Computed values

Mn2CoAl (F-43m), +3% biaxial strain in the (110) plane; rev-vdW-DF2; net magnetization 1.82 μB/atom; vs experiment: unstrained Mn2CoAl (F-43m): saturation moment per atom 0.515 μB (polycrystal, 5 K, SQUID VSM magnetisation)
Bi2CuO4 (P4/ncc); HISS (remark: not the ground state); net magnetization 0.14 μB/atom
Ti2PdAl3 (R-3m); vdW-DF-cx; net magnetization 0.26 μB/atom
TaWV2S8 (Pmm2), +1.6% biaxial strain in the (010) plane; r2SCAN+D3(BJ); net magnetization 0.21 μB/atom
WCo5 (P-62m); PBEsol; net magnetization 0.61 μB/atom
FePt2 (Immm); HLE17; net magnetization 1.28 μB/atom
MnFe2ZnN (P4/mmm), (110) plane strained biaxially by +2%; HSE06; net magnetization 1.73 μB/atom
VPdGa (P-62m); HSE06; net magnetization 0.77 μB/atom
NbMoSeTe3 (P3m1), (0001) plane strained biaxially by +3%; N12-SX; net magnetization 0.09 μB/atom
CdMn2ZrO6 (R3); LDA; net magnetization 0.80 μB/atom
MnFeZn4 (P4/mmm), +1.6% uniaxial strain parallel to [100]; vdW-DF; net magnetization 0.89 μB/atom
Fe2CoSn3 (Cmmm); HSE06; net magnetization 1.26 μB/atom
CaNi4O8 (R-3m), -0.5% uniaxial strain parallel to [0001]; LDA; net magnetization 0.13 μB/atom
Fe7Al2 (P-3m1), (0001) plane strained biaxially by +3.6%; r2SCAN+rVV10; net magnetization 1.98 μB/atom
Ag3Pd5Ni2 (Pm); HSE06; net magnetization 0.29 μB/atom
MnTiF6 (P-1); vdW-DF2; net magnetization 0.00 μB/atom